Simulation summary

LDA run on antiperovskite Fe3RhN [Pm-3m, no. 221] finished: net magnetic moment = 1.61 μB per atom [experiment: saturation moment per atom = 1.66 μB (powder, saturation magnetisation)]
r2SCAN run on PbSc2B2O7 [R32, no. 155], +2% uniaxial strain along [0001] finished: volume = 16.9 Å³ per atom
r2SCAN run on YLaAl2O6 [P-3m1, no. 164] finished: hole mass (harmonic mean over directions) = 1.773 m_e
PBE run on PbGeI4 [C2/m, no. 12] finished: calculated smallest direct gap = 1.428 eV
GFN1-xTB (tight binding) run on InGaN2 [P3m1] finished: shear modulus (Hill average) = 37.59 GPa, Young's modulus (Hill average) = 98.46 GPa, elastic constant C11 = 136.9 GPa, elastic constant C12 = 59.78 GPa, elastic constant C13 = 54.64 GPa, elastic constant C33 = 165.5 GPa
PBE run on MnTa [Pmmn] (remark: not the ground state) finished: volume = 15.7 Å³ per atom
PBE run on ScInGaN3 [P3m1, no. 156] finished: bulk modulus = 137 GPa
vdW-DF2 run on LaRu3Pb2 [P6/mmm], at 6 GPa finished: density of states within about 0.2 eV of the Fermi level = 1.104 states/eV per atom, largest spin moment on one atom = 0.000 μB
PBE run on GaAl2Sb3 [Imm2, no. 44], +2% uniaxial strain along [010] finished: volume = 30.5 Å³ per atom
PBE run on TlGa2AlP4 [Pm, no. 6] finished: volume = 22.5 Å³ per atom
Stillinger-Weber (force field) run on HgCdS2 [P63mc] finished: volume = 25.0 Å³ per atom
PET-OMat-S (machine-learned potential) run on Ta2NbWO8 [C2/m], +2.4% biaxial strain in the (001) plane, other dimensions held finished: energy relative to the unstrained cell = 17.13 meV/atom, mean in-plane stress, positive in tension = 8.783 GPa